CaScCo2Pb2 in P-3m1, trigonal; r2SCAN meta-GGA; lowest optical phonon at the zone centre (negative if imaginary) 79.71 cm⁻¹
calcium trisulfide in Aea2, orthorhombic; PET-OMat-S+D3(BJ) (machine-learned potential); volume 21.4 Å³/atom
ScNiAl in P6_3/mmc, hexagonal; WC; density of states within about 0.2 eV of the Fermi level 0.566 states/eV per atom
Pb3S2Br2 in C2/m, monoclinic; HSE06 hybrid DFT; calculated band gap 2.02 eV
half-Heusler ZrPdGe; PET-OMAD-S (machine-learned potential) (remark: without LO-TO splitting); highest zone-center phonon 213 cm-1
CaAsH in P21/m; rSCAN; electron effective mass 0.40 m_e
In2GaBP3Sb in Amm2, orthorhombic; DFT (PBEsol); formation energy -0.04 eV/atom
CsKBiF6 in P3m1, trigonal; HSE06 hybrid DFT; volume 19.7 Å³/atom
Ba2Y2LiAg3 in I4mm, tetragonal, [001] axis strained uniaxially by -0.5%; WC+SOC; density of states within about 0.2 eV of the Fermi level 0.922 states/eV per atom
YNi2 in Fd-3m; HSEsol; calculated band gap 0.00 eV
NaBTiO4 in I-4, tetragonal; SCAN; formation energy -2.85 eV/atom
ZrFeRhGa in F-43m, cubic, biaxially strained by +0.75% in the (001) plane; HSEsol; energy relative to the unstrained cell 1.863 meV/atom; mean in-plane stress, positive in tension 2.805 GPa
AlBN2 in Pmc2_1, orthorhombic, (001) in-plane biaxial strain of +1%, no out-of-plane cell relaxation; HSE06 hybrid DFT; calculated band gap 5.43 eV
VNbCN in P4/nmm, tetragonal; HISS+SOC; calculated band gap 0.00 eV
ordered Cd0.8Zn0.2Se0.2Te0.8 in I-4m2, tetragonal, biaxially strained by -2.25% in the (001) plane; DFT (PBEsol); energy relative to the unstrained cell 4.726 meV/atom; mean in-plane stress, positive in tension -1.084 GPa
CaMg3H4As4 in P2, monoclinic; PBEsol+D3(BJ); lowest optical phonon at the zone centre (negative if imaginary) 53.64 cm⁻¹
Rb2HgTe in Fm-3m, cubic; PET-OMat-S (machine-learned potential); lowest optical phonon at the zone centre (negative if imaginary) 31.49 cm⁻¹
Ba2Ca2SbTe2Cl in I4/mmm, tetragonal; mBEEF; formation energy -1.82 eV/atom
FeSbS in P2_1/c, monoclinic; r2SCAN meta-GGA; volume 16.4 Å³/atom [lab value: volume 16.59 Å³/atom (diffraction)]
Gd2La2ON3 in Pm, monoclinic; DFT (PBEsol); magnetic moment 1.75 μB/atom
Nb3Mo5 in Amm2, orthorhombic; HSE06 hybrid DFT; volume 16.2 Å³/atom
AlSCl in P3m1, trigonal, [1-100] axis strained uniaxially by +1.5%; HSE06+D3; lattice constant a 3.661 Å; lattice constant c 6.307 Å; density 2.164 g/cm³; mean distance to the nearest neighbour 2.151 Å; shortest distance from Cl to its first shell of neighbours 2.076 Å; longest distance from Cl to its first shell of neighbours 2.076 Å [lab value: unstrained AlSCl (orthorhombic): density 1.87 g/cm³]
IrSbP in P2_1/c, monoclinic, biaxially strained by +3% in the (001) plane; r2SCAN+SOC; volume 19.5 Å³/atom
Mn2CoIn in F-43m, cubic, biaxially strained by -1.5% in the (111) plane; DFT-LDA (remark: not the ground state); magnetic moment 1.91 μB/atom [lab value: unstrained Mn2CoIn (F-43m): saturation moment per atom 0.475 μB (polycrystal, 5 K, SQUID)]
SrGe2Bi in P4/mmm, tetragonal; DFT (PBEsol); volume 24.7 Å³/atom
ordered Mg0.25Cd0.5Hg0.25Se in Amm2, orthorhombic; PET-OMat-S+D3(BJ) (machine-learned potential); bulk modulus 49 GPa
ordered MgSe0.5Te0.5 in R-3m, rhombohedral, [1-100] axis strained uniaxially by +0.5%; optB88-vdW; volume 24.2 Å³/atom
In2Al5As4Sb3 in R3m, rhombohedral; HSE06 hybrid DFT; calculated band gap 0.35 eV
rhombohedral dibismuth tritelluride, +3% uniaxial deformation along [11-20], cell otherwise fixed; HSE06+D3(BJ) (remark: without LO-TO splitting); highest zone-center phonon 149 cm-1 [lab value: unstrained Bi2Te3 (R-3m): highest zone-centre phonon 134 cm⁻¹ (single crystal, 298 K, A1g Raman mode, bulk, Raman spectroscopy)]
K2SnSeTe in P2_1/m, monoclinic; r2SCAN meta-GGA; static dielectric constant 12.7
YTa2Ru3 in P4/mmm, tetragonal; DFT (PBEsol); elastic constant C33 245.0 GPa; elastic constant C44 61.47 GPa; Drude plasma energy (mean over directions) 3.649 eV; Drude plasma energy (in the basal plane) 3.472 eV; Drude plasma energy (along c) 3.978 eV; resistivity times mean free path, ρλ (mean over directions) 13.98 10⁻¹⁶ Ω m²
BeZnHgTe3 in Cc; DFT (PBEsol) (remark: doubtful); mean electronic relative permittivity 10.22; long-wavelength refractive index (mean over directions) 3.197